Computed values

When Si8C3Ge5 [Pm] (at 4 GPa) is calculated with GFN1-xTB (tight binding), the density of states within about 0.4 eV of the Fermi level is 0.256 states/eV per atom.

We ran LAK on aluminum carbide (Al6C5) [C2/m, #12] and found that its density of states within about 0.4 eV of the Fermi level is 0.331 states/eV per atom.

We ran DFT-PBE on niobium ruthenium molybdenum carbide (NbRu4MoC6) [P-6m2, #187] (uniaxial [0001] strain of +1.5%) and found that its density of states within about 0.4 eV of the Fermi level is 0.528 states/eV per atom.

When m-Ni4B3 ((100) biaxial strain, ε = -1.5%) is calculated with DFT-PBEsol, the density of states within about 0.4 eV of the Fermi level is 0.447 states/eV per atom.

We ran DFT-PBE on Ta2HfNbCo6Ge2 [P3m1, #156] and found that its density of states within about 0.4 eV of the Fermi level is 1.112 states/eV per atom.

We ran MS2 on MnFe2Ni9 [P4/mmm] and found that its density of states within about 0.4 eV of the Fermi level is 0.521 states/eV per atom, its spin polarisation near the Fermi level is -35.19 % and its largest spin moment on one atom is 3.635 μB.

We ran DFT-r2SCAN on intermetallic Fe2PtPd [Pmm2, #25] (spins antiparallel between neighbouring (010) planes) and found that its density of states within about 0.4 eV of the Fermi level is 0.856 states/eV per atom, its spin polarisation near the Fermi level is -2.17 % and its largest spin moment on one atom is 3.359 μB.

When Sn2Si4C5Ge [P3m1, #156] is calculated with optB88-vdW, the density of states within about 0.4 eV of the Fermi level is 0.117 states/eV per atom.

We ran DFT (LDA) on Cs4PF [Pmn2_1, #31] and found that its density of states within about 0.4 eV of the Fermi level is 0.354 states/eV per atom.

When δ-MoN [P6_3mc, #186] ((0001) biaxial strain, ε = -0.5%) is calculated with DFT-PBE, the density of states within about 0.4 eV of the Fermi level is 0.413 states/eV per atom, the energy relative to the unstrained cell is 0.934 meV/atom and the mean in-plane stress, positive in tension is -2.971 GPa.

We ran DFT (LDA) on NbMoTiVO8 [Cm, #8] and found that its density of states within about 0.4 eV of the Fermi level is 0.466 states/eV per atom and its spin polarisation near the Fermi level is 25.43 %.

When intermetallic Nb3MoCo12 [P4/mmm, #123] ((001) biaxial strain, ε = -1%) is calculated with DFT-PBE, the density of states within about 0.4 eV of the Fermi level is 1.006 states/eV per atom, the energy relative to the unstrained cell is 3.264 meV/atom and the mean in-plane stress, positive in tension is -4.151 GPa.

When intermetallic HfZrTi2W8 [P3m1, #156] ((0001) biaxial strain, ε = +1.2%) is calculated with DFT-r2SCAN, the density of states within about 0.4 eV of the Fermi level is 0.505 states/eV per atom, the energy relative to the unstrained cell is 6.101 meV/atom and the mean in-plane stress, positive in tension is 4.494 GPa.

When Cu2SnS3 [Cm] (+2% uniaxial strain along [100]) is calculated with DFT (LDA), the density of states within about 0.4 eV of the Fermi level is 0.351 states/eV per atom.

When intermetallic MoAl5 [P6_322, #182] is calculated with DFT-PBE, the density of states within about 0.4 eV of the Fermi level is 0.189 states/eV per atom.

When intermetallic AuAg2CuIn12 [Pmm2, #25] (under 0.5 GPa) is calculated with DFT-r2SCAN, the density of states within about 0.4 eV of the Fermi level is 0.323 states/eV per atom.

We ran DFT-PBE on Pt2In3Al [Cmmm] (-4.5% biaxial strain in the (001) plane) and found that its density of states within about 0.4 eV of the Fermi level is 0.350 states/eV per atom.

We ran DFT-r2SCAN on yttrium barium copper oxide (YBa2Cu3O7) [Pmmm, #47] (uniaxial [100] strain of +2%) (remark: doubtful) and found that its density of states within about 0.4 eV of the Fermi level is 0.290 states/eV per atom and its energy relative to the unstrained cell is 2.083 meV/atom.

We ran DFT (LDA) on intermetallic Ta3Co8Al [C2/m, #12] (under 3 GPa) and found that its density of states within about 0.4 eV of the Fermi level is 0.695 states/eV per atom.

We ran DFT (LDA) on ordered Ge0.75Si1.25C [Pm, #6] (+2.4% biaxial (100) strain at constant perpendicular cell length) and found that its density of states within about 0.4 eV of the Fermi level is 0.169 states/eV per atom.

We ran LAK on hafnium zirconium titanium nitride (HfZrTi4N6) [C2, #5] ([001]–[010] shear strain: +3.38%) and found that its density of states within about 0.4 eV of the Fermi level is 0.394 states/eV per atom.

We ran DFT (LDA) on chromium zirconium niobium nitride (CrZr4NbN6) [P-3m1, #164] and found that its density of states within about 0.4 eV of the Fermi level is 0.342 states/eV per atom, its spin polarisation near the Fermi level is -5.11 % and its largest spin moment on one atom is 1.850 μB.

When W3ZrS4Se4 [P-6m2, #187] ((0001) biaxial strain, ε = -1.2%) is calculated with optB88-vdW, the density of states within about 0.4 eV of the Fermi level is 0.244 states/eV per atom, the energy relative to the unstrained cell is 3.432 meV/atom and the mean in-plane stress, positive in tension is -2.272 GPa.

We ran PW91 on calcium manganese oxide (CaMn4O8) [R-3m, #166] and found that its density of states within about 0.4 eV of the Fermi level is 0.397 states/eV per atom, its spin polarisation near the Fermi level is -99.69 % and its largest spin moment on one atom is 2.367 μB.

We ran DFT-PBEsol on Ti3NbO8 [Immm] (remark: doubtful) and found that its density of states within about 0.4 eV of the Fermi level is 0.357 states/eV per atom.

We ran DFT-PBE on intermetallic Mg2ScV [Pmmm, #47] (spin-polarized, FM) and found that its density of states within about 0.4 eV of the Fermi level is 0.945 states/eV per atom, its spin polarisation near the Fermi level is 5.38 %, its largest spin moment on one atom is 2.375 μB, its shear modulus (Hill average) is 29.39 GPa, its Young's modulus (Hill average) is 75.09 GPa and its Poisson's ratio (Hill average) is 0.278.

We ran DFT-PBEsol on lithium cobalt boride (LiCo6B4) [P-6m2, #187] and found that its density of states within about 0.4 eV of the Fermi level is 0.809 states/eV per atom and its largest spin moment on one atom is 0.003 μB.

We ran optB86b-vdW on vanadium titanium silicide (VTi3Si8) [Amm2, #38] (fixed HfTi3Si8 cell) and found that its density of states within about 0.4 eV of the Fermi level is 0.450 states/eV per atom.

When Hf3Sn2Se6Te4 [P3m1, #156] is calculated with PBE+D3(BJ), the density of states within about 0.4 eV of the Fermi level is 0.301 states/eV per atom.

When rhenium molybdenum oxide (Re2MoO9) [P4/mmm, #123] is calculated with RPBE (remark: doubtful), the density of states within about 0.4 eV of the Fermi level is 0.175 states/eV per atom.

When Pd2PSb2Br [P2_1, #4] is calculated with WC, the density of states within about 0.4 eV of the Fermi level is 0.349 states/eV per atom.

We ran DFT-PBE on intermetallic MgMn6Sn6 [P6/mmm, #191] (spin-polarized, FM) and found that its density of states within about 0.4 eV of the Fermi level is 0.580 states/eV per atom, its spin polarisation near the Fermi level is -30.86 % and its largest spin moment on one atom is 2.248 μB. Measurements on MgMn6Sn6 (P6/mmm) find an ordered moment of 2.32 μB (powder, for Mn, 2 K, neutron diffraction).